Simulation summary

Task: estimate the PET-MAD-S 1.6 (machine-learned potential) result for ZrTiO4 (I-4m2, No. 119) (under biaxial strain of +2% in the (001) plane).
Answer: cell volume per atom 13 A^3/atom

Q: What does r2SCAN give for hexagonal VSi2?
A: The cell volume per atom is 12 A^3/atom.
Measurements on it find a volume of 12.82 Å³/atom (diffraction).